triclinic indium chromium fluoride (In2CrF5) in P-1 was studied in r²SCAN+U, where its volume dependence of the magnetic moment, ∂ln m/∂ln V equals -0.01.

Within r²SCAN, orthorhombic Cr3Pt5 intermetallic in Cmmm is found to have a volume dependence of the magnetic moment, ∂ln m/∂ln V of 0.82 and a bulk modulus of 213 GPa.

monoclinic Ti6Pt5Ga intermetallic in C2/m was studied in r²SCAN, where its volume dependence of the magnetic moment, ∂ln m/∂ln V equals 0.82 and its bulk modulus equals 190 GPa.

tetragonal MgNiPt6 intermetallic in P4/mmm was studied in r²SCAN, where its volume dependence of the magnetic moment, ∂ln m/∂ln V equals 1.62 and its bulk modulus equals 222 GPa.

Within r²SCAN+rVV10, orthorhombic Y5Sn2Bi2 intermetallic in Cmce is found to have a volume dependence of the magnetic moment, ∂ln m/∂ln V of 0.40 and a bulk modulus of 61.8 GPa.

tetragonal chromium sulfide (Cr5S4) in I4/m was studied in r²SCAN, where its volume dependence of the magnetic moment, ∂ln m/∂ln V equals 0.67 and its bulk modulus equals 52.7 GPa.

NiPt3Zn2 in P4/mmm was studied in r²SCAN, where its volume dependence of the magnetic moment, ∂ln m/∂ln V equals 1.12 and its bulk modulus equals 202 GPa.

BaFe2As2 in I4/mmm was studied in r²SCAN, where its volume dependence of the magnetic moment, ∂ln m/∂ln V equals 0.45 and its bulk modulus equals 59.3 GPa. When it is measured, the bulk modulus is 65.7 GPa (tetragonal ThCr2Si2-type, 300 K, high-pressure synchrotron powder XRD).

Within r²SCAN, monoclinic Ni3Rh2Pt4 intermetallic in C2/m is found to have a volume dependence of the magnetic moment, ∂ln m/∂ln V of 1.92 and a bulk modulus of 236 GPa.

Within r²SCAN, tetragonal vanadium silver antimonide (VAgSb) in P4/nmm is found to have a volume dependence of the magnetic moment, ∂ln m/∂ln V of 2.24 and a bulk modulus of 73.0 GPa.

Within r²SCAN, CuSeO4 in P-1 is found to have a volume dependence of the magnetic moment, ∂ln m/∂ln V of 0.00 and a bulk modulus of 21.3 GPa.

orthorhombic NbV2Sn intermetallic in Ama2 was studied in r²SCAN, where its volume dependence of the magnetic moment, ∂ln m/∂ln V equals 4.05 and its bulk modulus equals 134 GPa.

Within r²SCAN, Sc2FeGa8 in P4/mmm is found to have a volume dependence of the magnetic moment, ∂ln m/∂ln V of 1.78 and a bulk modulus of 89.1 GPa.

Within r²SCAN, tetragonal lanthanum iron boride (LaFe2B2) in I4/mmm is found to have a volume dependence of the magnetic moment, ∂ln m/∂ln V of 0.82 and a bulk modulus of 129 GPa.

Within r²SCAN+U, triclinic KMnPO4 in P-1 is found to have a volume dependence of the magnetic moment, ∂ln m/∂ln V of 0.03 and a bulk modulus of 31.0 GPa.

Within r²SCAN+U, trigonal strontium chromium tantalum oxide (Sr3CrTa2O9) in P-3m1 is found to have a volume dependence of the magnetic moment, ∂ln m/∂ln V of 0.38 and a bulk modulus of 185 GPa.